[r2SCAN+rVV10] rock-salt GaN (space group Fm-3m): average electron effective mass = 0.25 m₀; vs experiment: GaN (P63mc): electron mass 0.22 m_e (300 K, experimental literature value)
[DFT (r2SCAN)] Ba2PbWO6 (space group C2/m): average electron effective mass = 0.66 m₀
[DFT (r2SCAN)] CdGeSiO5 (space group C2/c): average electron effective mass = 0.33 m₀
[DFT (PBE)] BaHfN2 (space group P4/nmm): average electron effective mass = 0.31 m₀
[DFT (r2SCAN)] InSbS3 (space group Pnma): average electron effective mass = 0.44 m₀
[r2SCAN+rVV10] Tl2PbSe2 (space group R-3m): average electron effective mass = 0.20 m₀
[DFT (r2SCAN)] TlAgS (space group Pnma): average electron effective mass = 0.36 m₀
[r2SCAN+rVV10] CaGeSe2 (space group Pm): average electron effective mass = 0.31 m₀
[r2SCAN+rVV10] Cu2TeBr6 (space group R-3): average electron effective mass = 0.88 m₀
[DFT (r2SCAN)] AlOI (space group Pmmn): average electron effective mass = 0.74 m₀
[r2SCAN+rVV10] CdZnP2S6 (space group C2): average electron effective mass = 0.33 m₀
[r2SCAN+rVV10] Tl2ZnS4 (space group P21/m): average electron effective mass = 0.13 m₀